Calculated properties

We ran AM05 on Al2BP3 (P3m1) (at 1.5 gigapascals) and found that its atomic volume is 17.4 Å3/atom.
We ran HSE06 on RuPd2Al3 intermetallic (P4/mmm) and found that its atomic volume is 13.8 Å3/atom.
When A15 Nb3Rh is calculated with HSE03+SOC, the mean density of states in a window of roughly ±0.2 eV centred on EF is 0.461 states/eV per atom.
When NbCo2Cu intermetallic (Fm-3m) (biaxial ε∥ = -0.75%, (001) plane) is calculated with AM05, the atomic volume is 12.0 Å3/atom.
When Zn5SSe3Te (Imm2) is calculated with PBEsol, the bulk modulus B is 64 GPa.
We ran r2SCAN on scandium aluminum nitride (ScAl5N6) (P31m) and found that its theoretical minimum direct band gap is 4.340 eV.
We ran LDA on RuAl2 intermetallic (I4/mmm) and found that its atomic volume is 13.4 Å3/atom.
When MgLaAg2Zn2 intermetallic (P-3m1) is calculated with PBEsol, the formation energy from the elements is -0.25 eV/atom.
We ran PBEsol on lithium yttrium carbide (LiYC) (F-43m) and found that its electron effective mass is 1.43 m₀.
We ran r2SCAN on VAg4 (C2/m) and found that its atomic volume is 17.0 Å3/atom.
We ran r2SCAN on RbCaH2F (P4/mmm) (uniaxially strained by +1.6% along [100], zero transverse strain) and found that its nearest-neighbor distance averaged over all atoms is 2.432 Å, its min. Ca–1NN distance is 2.232 Å and its longest Ca bond length in the first coordination shell is 2.282 Å.
When Ga7NP3Bi3 (R3m) is calculated with PBEsol, the atomic volume is 23.3 Å3/atom.
When cesium rubidium cadmium phosphide (CsRbCd2P2) (P4mm) ((001) plane strained biaxially by +1.6%, remaining dimensions unchanged) is calculated with PET-MAD-S 1.6+D3(BJ) (machine-learned potential) (remark: without LO-TO splitting), the highest phonon wavenumber at q = 0 (without LO–TO splitting) is 235 cm^-1.
When calcium mercury fluoride (CaHg3F8) (Pm-3m) is calculated with PBEsol, the atomic volume is 14.0 Å3/atom.
We ran HSE06 on Li2AcGaSe3S (Cm) and found that its atomic volume is 23.1 Å3/atom.
When BaSnO3 (Pm-3m) is measured, the smallest direct gap is 3.57 eV (cubic perovskite, single crystal, 300 K, STEM-EELS). When cubic BaSnO3 (Pm-3m) is calculated with LDA, the theoretical minimum direct band gap is 1.500 eV.
We ran mBEEF on Sc3Ir2In3 intermetallic (P-62m) and found that its mean density of states in a window of roughly ±0.2 eV centred on EF is 0.599 states/eV per atom.
When scandium silver carbide (Sc2AgC) (R-3m) is calculated with HISS (remark: doubtful: it relaxed to a cell whose proportions differ from the given one's by over 8%), the atomic volume is 17.6 Å3/atom.
We ran rVV10 on tetradymite-type Sb2SeTe2 (R-3m) (at 1 gigapascals) and found that its lowest optical phonon frequency at Γ (imaginary shown as negative) is 45.40 cm^-1.
When strontium cadmium iodide (Sr2CdI6) (P-31m) (at 1.5 gigapascals) is calculated with rVV10 (remark: without LO-TO splitting), the highest phonon wavenumber at q = 0 (without LO–TO splitting) is 149 cm^-1.
When Rb3Cr3SeS5 (Cm) is calculated with LDA, the net magnetic moment μ is 0.75 Bohr magnetons per atom.
When ordered Mg0.5Cd0.5O (I-42d) is calculated with PBEsol, the longitudinal sound speed in the polycrystalline material is 5.518 km/s, the shear sound speed (polycrystalline) is 2.452 km/s and the elastic Debye temperature θD is 342.8 K.
When ZrTiPt2Si2 (P-4m2) (-1.5% biaxial strain in the (001) plane) is calculated with PET-OMAD-S (machine-learned potential), the strain energy is 5.542 meV/atom and the average in-plane stress (tensile positive) is -3.366 GPa.
When CaMoO4 (I41/a) is measured, the volume is 12.98 Å³/atom (diffraction). We ran PET-OMat-S (machine-learned potential) on scheelite-type CaMoO4 (I41/a) and found that its atomic volume is 13.4 Å3/atom.
We ran revTPSS on cesium strontium magnesium sulfide (Cs2SrMg2S4) (C2/m) (remark: doubtful: it includes the strain energy of another functional's geometry) and found that its formation energy from the elements is -1.60 eV/atom.
When scandium zirconium nitride (ScZr2N3) (P-3m1) is calculated with AM05, the mean density of states in a window of roughly ±0.2 eV centred on EF is 0.261 states/eV per atom.
When MgScAu2 intermetallic (Fm-3m) is calculated with HSE06, the formation energy from the elements is -0.76 eV/atom.
We ran r2SCAN on GaAl3N4 (Pmn21) and found that its unit-cell edge length a is 6.248 Å, its b lattice parameter is 5.410 Å, its c-axis lattice parameter is 5.039 Å, its density is 4.030 g cm⁻³, its nearest-neighbor distance averaged over all atoms is 1.894 Å and its mean nearest-neighbour (NN) distance of aluminum for a coordination number of 4 is 1.890 Å.
We ran HSE06 on silver manganese indium telluride (AgMn2InTe4) (I-42m) and found that its theoretical E_gap is 2.07 eV.
We ran AM05 on magnesium zirconium nitride (MgZrN2) (I41/amd) (biaxial ε∥ = -3%, (001) plane) and found that its strain energy is 31.77 meV/atom and its average in-plane stress (tensile positive) is -15.65 GPa.
When Ga4P2AsSb (P3m1) (uniaxial strain ∥ [1-100]: +2%) is calculated with optB88-vdW, the atomic volume is 24.6 Å3/atom.
When CoNiAl2 (Cm) (on the lattice of PtNiAl2) is calculated with rev-vdW-DF2, the net magnetic moment μ is 0.09 Bohr magnetons per atom.